Computed values

When rutile MoO2 (P42/mnm, no. 136) (+1.2% uniaxial strain along [001]) is calculated with DFT-PBE, the average transverse strain is -0.430 %.
When cubic RuFe (Pm-3m, no. 221) is calculated with DFT-PBE, the computed bandgap is 0.00 eV.
When trigonal Rb2HfF6 (P-3m1, no. 164) is calculated with GW (G0W0 from PBE), the computed bandgap is 10.44 eV.
We ran PET-OMat-S (machine-learned potential) on rhombohedral La2ScFeO6 (R-3, no. 148) and found that its incompressibility is 134 GPa.
When orthorhombic NaLiC2 (Imm2, no. 44) (+2% biaxial strain in the (010) plane) is calculated with DFT-PBE (remark: doubtful), the unit-cell edge length a is 4.122 Å, the min. Li–1NN distance is 2.276 Å and the longest center-to-vertex distance in the Li coordination polyhedron is 2.276 Å.
When Al3B3N5As (P3m1) is calculated with PET-MAD-S 1.6 (machine-learned potential) (remark: doubtful: it includes the strain energy of another functional's geometry), the heat of formation is -0.54 eV/atom.
We ran r2SCAN+rVV10 on trigonal ZrTe2 (P-3m1, no. 164) and found that its atomic volume is 31.0 Å³/atom.
In the lab, Sr2PbO4 (Pbam) shows a volume of 15.47 Å³/atom (diffraction). We ran DFT-PBE on Sr2PbO4 (Pbam) and found that its atomic volume is 16.2 Å³/atom.
When monoclinic Ir2PtNiSi4 (Pm, no. 6) (-1.2% biaxial strain in the (100) plane) is calculated with DFT-PBEsol, the atomic volume is 13.7 Å³/atom.
When monoclinic Ni2GeSi (P21/m, no. 11) (at 2 GPa) is calculated with DFT-r2SCAN, the N(E_F) is 0.248 states/eV per atom.
We ran PBE+D3(BJ) on tetragonal NdOI (P4/nmm, no. 129) (at 8 GPa) and found that its atomic volume is 20.1 Å³/atom.
We ran DFT-PBE on NiAgCu2In2 (P-6m2) (at 3 GPa) and found that its unit-cell edge length a is 4.493 Å, its cell length c is 5.435 Å, its ρ is 9.146 g/cm3, its average nearest-neighbor distance is 2.592 Å, its min. Cu–1NN distance is 2.589 Å and its longest center-to-vertex distance in the Cu coordination polyhedron is 2.959 Å.
When cubic PtFeNi6 (Fm-3m, no. 225) (+1.5% biaxial strain in the (001) plane) is calculated with DFT-PBEsol, the net magnetic moment μ is 0.86 μB per atom.
We ran DFT (LDA) on a sheet of Li4OI2 and found that its electron affinity (EA) is 1.93 eV.
We ran DFT-PBEsol on SnSi5C2Ge4 (Pm) (-1.5% biaxial strain in the (001) plane, other dimensions held) and found that its computed bandgap is 0.00 eV.
When rhombohedral SnGeSi8 (R3m, no. 160) (+1.5% biaxial strain in the (0001) plane, other dimensions held) is calculated with DFT (LDA) (remark: doubtful: the gap is so narrow that the bands may be crossed or inverted), the computed min. direct gap is 0.163 eV.
Measurements on SrTiO3 (Pm-3m) find a highest zone-centre phonon of 546 cm⁻¹ (cubic perovskite, earlier experimental reports). We ran DFT-PBEsol on cubic SrTiO3 (Pm-3m, no. 221) (remark: without LO-TO splitting) and found that its highest optical phonon frequency at Γ is 533 1/cm.
When trigonal Fe3Co2Pt (P-3m1, no. 164) (+3.38% shear strain between [11-20] and [0001]) is calculated with DFT-PBE, the computed bandgap is 0.00 eV.
We ran DFT-PBE on rhombohedral Cd5S4Se (R3m, no. 160) (at 2 GPa) and found that its atomic volume is 25.9 Å³/atom.
When orthorhombic VTaSi2 (Cmmm, no. 65) is calculated with DFT-PBE, the ρ is 8.228 g/cm3, the average nearest-neighbor distance is 2.502 Å, the unit-cell edge length a is 3.424 Å, the b lattice parameter is 4.522 Å, the cell length c is 7.508 Å and the average nearest-neighbor distance at the 12-coordinate V site is 2.723 Å.
When orthorhombic FeCoB2 (Pmn21, no. 31) is calculated with r2SCAN+rVV10, the net magnetic moment μ is 0.30 μB per atom.
When orthorhombic FeSbO4 (F222, no. 22) is calculated with DFT-PBE, the net magnetic moment μ is 0.00 μB per atom.
As measured, ZnIn2Se4 (I-4) has a smallest direct gap of 1.82 eV (thiogallate, 300 K, optical). When defect chalcopyrite ZnIn2Se4 is calculated with HSE06+D3(BJ), the computed min. direct gap is 1.921 eV.
We ran DFT (LDA) on orthorhombic HfTi3O8 (C222, no. 21) and found that its CBM effective mass is 0.62 m₀.
Experimentally, PtFe (P4/mmm) has an ordered moment of 2.8 μB (for Fe, by neutron diffraction, on a bulk sample). We ran WC on fct PtFe (remark: not the ground state) and found that its electronic DOS in a window of about ±0.4 eV centered on the Fermi energy is 0.997 states/eV per atom and its largest single-site spin moment (m_max) is 2.970 Bohr magnetons.
We ran rigid-ion Morse (force field) on tetragonal Sr2TiSnO6 (P4/m, no. 83) (-0.75% biaxial strain in the (110) plane) (remark: doubtful) and found that its atomic volume is 12.6 Å³/atom.
We ran DFT-PBE on orthorhombic ZnGeO2 (Cmc21, no. 36) and found that its CBM effective mass is 0.36 m₀.
When tetragonal SmNiFeGa2 (I-4m2, no. 119) (on the lattice of SmNiFeSn2) is calculated with DFT-PBEsol, the electronic DOS in a window of about ±0.2 eV centered on the Fermi energy is 2.692 states/eV per atom, the degree of spin polarisation around E_F is 60.19 % and the largest single-site spin moment (m_max) is 5.424 Bohr magnetons.
Experimentally, unstrained MnSi (B20, P213) has an ordered moment of 0.4 μB (for Mn, approximate, low-temperature helical phase). When B20 MnSi (P213) (+3% uniaxial strain along [110]) is calculated with DFT-PBE, the electronic DOS in a window of about ±0.2 eV centered on the Fermi energy is 0.626 states/eV per atom, the degree of spin polarisation around E_F is -54.19 %, the largest single-site spin moment (m_max) is 1.080 Bohr magnetons, the strain energy is 10.24 meV per atom and the axial stress under uniaxial loading (tensile positive) is 9.508 GPa.
When W3MoSe5Te3 (P3m1) is calculated with rev-vdW-DF2 (remark: doubtful: the gap is so narrow that the bands may be inverted), the direction-averaged hole mass m_h (harmonic mean) is 0.798 m₀.
When a sheet of CrMoO6 is calculated with DFT-r2SCAN, the CBM effective mass is 1.04 m₀.
When rhombohedral GaBAsP (R3m, no. 160) (-0.75% uniaxial strain along [1-100]) is calculated with rev-vdW-DF2, the strain energy is 0.532 meV per atom and the axial stress under uniaxial loading (tensile positive) is -1.326 GPa.